Computed values

formula; space group; case; functional; result; measured
Sr2Au4AlSn3; P-4m2; La substituting for Sr, 1 in 6; PBEsol; "unit-cell edge length a 4.545 Å; lattice parameter c 11.30 Å; average distance from the impurity site to the 16 nearest atoms 3.540 Å; relative change in volume per atom -0.588 %"; -
Ga6Te4SeS; No. 8; -; r2SCAN+D3(BJ); "unit-cell edge length a 17.23 Å; b-axis lattice constant 3.967 Å; lattice parameter c 10.34 Å; mass density 5.102 g cm⁻³; ⟨d_NN⟩ 2.481 Å; angle β between the conventional lattice vectors a and c 106.8 deg"; -
TiHf5N6; No. 10; -; r²SCAN; "unit-cell edge length a 5.497 Å; b-axis lattice constant 3.176 Å; lattice parameter c 7.761 Å"; -
2H-SnS2; -; N-for-S substitution (NS), 1 out of 18; r2SCAN+D3(BJ); "unit-cell edge length a 3.642 Å; lattice parameter c 5.926 Å; average distance from the impurity site to the 3 nearest atoms 2.199 Å; relative change in volume per atom -1.096 %"; -
Al4RhRu3; No. 123; Zn-for-Al substitution (ZnAl) (next to 4 Rh and 4 Ru), 1 out of 16; r²SCAN; "unit-cell edge length a 2.977 Å; lattice parameter c 11.95 Å; average distance from the impurity site to the 8 nearest atoms 2.591 Å; relative change in volume per atom 0.047 %"; -
Sc3Ti5N8; R-3m; -; r²SCAN; "unit-cell edge length a 6.103 Å; lattice parameter c 15.01 Å"; -
Bi2Mg2Sr; No. 2; Ca-for-Sr substitution (CaSr), 1 out of 5; r²SCAN; "unit-cell edge length a 4.684 Å; b-axis lattice constant 4.686 Å; lattice parameter c 7.548 Å; average distance from the impurity site to the 6 nearest atoms 3.511 Å; relative change in volume per atom -0.830 %"; -
MgIr4Zn2Ga; P4/mmm; Si substituting for Ga, 1 in 4; r²SCAN; "unit-cell edge length a 4.262 Å; lattice parameter c 6.060 Å; average distance from the impurity site to the 8 nearest atoms 2.530 Å; relative change in volume per atom -0.539 %"; -
La2Be2O5; No. 15; Br-for-O substitution (BrO) (site 3 of 4), 1 out of 20; HSE06; "unit-cell edge length a 7.639 Å; b-axis lattice constant 7.405 Å; lattice parameter c 7.765 Å; average distance from the impurity site to the 2 nearest atoms 2.321 Å; relative change in volume per atom 7.449 %"; -
NiPt2Fe; No. 123; Mn-for-Ni substitution (MnNi), 1 out of 8; PBEsol; "unit-cell edge length a 3.816 Å; lattice parameter c 3.642 Å; average distance from the impurity site to the 12 nearest atoms 2.675 Å; relative change in volume per atom 0.493 %"; -
Y5Al3C4; P4/mbm; -; r²SCAN; "unit-cell edge length a 10.90 Å; lattice parameter c 3.517 Å"; a = 10.844, c = 3.523 Å (single crystal, single-crystal diffraction)
Pb2ZnCdCs4; No. 12; Hg-for-Zn substitution (HgZn), 1 out of 4; r²SCAN; "unit-cell edge length a 8.650 Å; b-axis lattice constant 12.12 Å; lattice parameter c 7.180 Å; average distance from the impurity site to the 2 nearest atoms 2.840 Å; relative change in volume per atom 0.684 %"; -
VCaNaO4; No. 63; Nb-for-vanadium substitution (Nb_V), 1 out of 4; r²SCAN; "unit-cell edge length a 5.953 Å; b-axis lattice constant 9.351 Å; lattice parameter c 7.119 Å; average distance from the impurity site to the 4 nearest atoms 1.845 Å; relative change in volume per atom 2.260 %"; -
Nb12TaSb3; No. 47; Ti-for-Nb substitution (TiNb) (site 3 of 5), x_Ti = 4.17%; r²SCAN; "unit-cell edge length a 5.278 Å; b-axis lattice constant 5.285 Å; lattice parameter c 10.55 Å; average distance from the impurity site to the 14 nearest atoms 3.055 Å; relative change in volume per atom -0.164 %"; -
Pt2Rh3Ir2; No. 2; -; r²SCAN; "unit-cell edge length a 3.848 Å; b-axis lattice constant 4.723 Å; lattice parameter c 6.087 Å; mass density 17.99 g cm⁻³; ⟨d_NN⟩ 2.693 Å; mean bond length at the Pt site for 12-fold coordination 2.727 Å"; -
PtMg2Sr; No. 160; Au-for-Pt substitution (AuPt), 1 out of 8; r²SCAN; "unit-cell edge length a 4.654 Å; lattice parameter c 16.99 Å; average distance from the impurity site to the 7 nearest atoms 2.877 Å; relative change in volume per atom 0.710 %"; -
MgCu2-type Pt2Nd; -; Gd-for-Nd substitution (GdNd), 1 out of 8; PBEsol; "unit-cell edge length a 7.655 Å; average distance from the impurity site to the 16 nearest atoms 3.206 Å; relative change in volume per atom -0.260 %"; -
ordered Ge0.5Si5.5C; No. 8; -; r²SCAN; "unit-cell edge length a 15.85 Å; b-axis lattice constant 3.629 Å; lattice parameter c 8.951 Å"; -
AlLiFr2F6; No. 164; Cs-for-Fr substitution (CsFr), 1 out of 6; r²SCAN; "unit-cell edge length a 6.309 Å; lattice parameter c 4.994 Å; average distance from the impurity site to the 12 nearest atoms 3.245 Å; relative change in volume per atom -0.983 %"; -
cubic perovskite NbBaO3; -; Cd-for-Nb substitution (CdNb), 1 out of 8; r²SCAN; "unit-cell edge length a 4.130 Å; average distance from the impurity site to the 6 nearest atoms 2.218 Å; relative change in volume per atom 2.216 %"; -
ordered Mg0.875Zn0.125O; No. 8; S-for-O substitution (SO) (site 3 of 8), 1 out of 32; r²SCAN; "unit-cell edge length a 21.22 Å; b-axis lattice constant 3.299 Å; lattice parameter c 5.708 Å; average distance from the impurity site to the 4 nearest atoms 2.316 Å; relative change in volume per atom 1.962 %"; -
K2RbP; No. 225; S-for-P substitution (SP), 1 out of 8; r²SCAN; "unit-cell edge length a 8.063 Å; average distance from the impurity site to the 8 nearest atoms 3.439 Å; relative change in volume per atom 2.949 %"; -
PtB; -; (100) film, ca. 8 Å thick; PBEsol; "unit-cell edge length a 3.796 Å; b-axis lattice constant 7.520 Å; ⟨d_NN⟩ 1.895 Å; vertical distance between the top and bottom atoms 5.601 Å"; -
GaNiFe6N2; No. 225; -; r²SCAN; unit-cell edge length a 7.563 Å; -